{"compound": "Al3ScC3", "space_group": "#194", "method": "GW (G₀W₀@HSE06)", "computed band gap [eV]": 1.00}
{"compound": "HfBi2CaO6", "space_group": "#146", "system": "-1.2% biaxial strain in the (0001) plane", "method": "PBEsol", "volume [Å³ per atom]": 14.5}
{"compound": "c-Hf3N4", "method": "GLLB-SC", "computed band gap [eV]": 2.29, "lab value": "band gap 2.05 eV (soft X-ray absorption and emission spectroscopy)"}
{"compound": "Cu4RuTi3", "space_group": "#123", "method": "PBEsol", "elastic constant C13 [GPa]": 122.4, "elastic constant C33 [GPa]": 286.5, "elastic constant C44 [GPa]": 78.92, "largest spin moment on one atom [μB]": 0.185, "Poisson's ratio (Hill average)": 0.311, "longitudinal speed of sound in a polycrystal [km/s]": 5.973}
{"compound": "ScSb2Se4Br", "space_group": "#12", "method": "PBEsol", "hole mass (harmonic mean over directions) [m_e]": 0.486, "shear modulus (Hill average) [GPa]": 15.23, "Young's modulus (Hill average) [GPa]": 37.85, "highest zone-centre vibration of the computed cell [cm⁻¹]": 252.5, "Poisson's ratio (Hill average)": 0.243, "longitudinal speed of sound in a polycrystal [km/s]": 2.843}
{"compound": "TaV3In2C2", "space_group": "P3m1", "method": "r2SCAN", "volume [Å³ per atom]": 13.9}
{"compound": "Ni2W", "space_group": "#63", "method": "LDA", "density of states within about 0.2 eV of the Fermi level [states/eV per atom]": 0.450}
{"compound": "CdKSbCl6", "space_group": "#149", "system": "-3% biaxial strain in the (0001) plane", "method": "r2SCAN", "static dielectric constant": 11.4}
{"compound": "BaNi2Al2", "space_group": "C2/m", "method": "r2SCAN", "density [g/cm³]": 4.749, "mean distance to the nearest neighbour [Å]": 2.537, "lattice constant a [Å]": 5.851, "lattice constant b [Å]": 6.670, "lattice constant c [Å]": 5.971, "β of the conventional cell [°]": 112.1}
{"compound": "Mn2La2O3S2", "space_group": "#139", "method": "PET-OMat-S (machine-learned potential)", "shear modulus (Hill average) [GPa]": 40.56, "Young's modulus (Hill average) [GPa]": 103.8, "Poisson's ratio (Hill average)": 0.280, "longitudinal speed of sound in a polycrystal [km/s]": 5.017, "transverse speed of sound in a polycrystal [km/s]": 2.773, "elastic Debye temperature [K]": 354.4}
{"compound": "Sn2HfSiO6", "space_group": "R3", "method": "rVV10", "volume [Å³ per atom]": 15.6}
{"compound": "Hf2OSe", "space_group": "#160", "method": "r2SCAN", "volume [Å³ per atom]": 15.4}